| Formula | Space group | Case | measured | Functional | Bulk modulus [GPa] |
|---|---|---|---|---|---|
| GaInSe2 | R3m | - | - | PBE+D3(BJ) | 29 |
| CsCl-type MgAu | - | - | - | PBEsol | 94 |
| In2PAs | P3m1 | - | - | r2SCAN | 63 |
| MnFe2CoNi8 | P4mm | - | - | PET-OMat-S (machine-learned potential) | 171 |
| InAl2As2Bi | P3m1 | lattice parameters set to InAl2As2Sb values | - | r2SCAN | 61 |
| Al3PAs2 | P63mc | - | - | PET-OMat-S+D3(BJ) (machine-learned potential) | 78 |
| B2 NiAl | Pm-3m | - | bulk modulus 158 GPa | PBEsol | 174 |
| Mg2CdZnS4 | R-3m | - | - | PBEsol | 84 |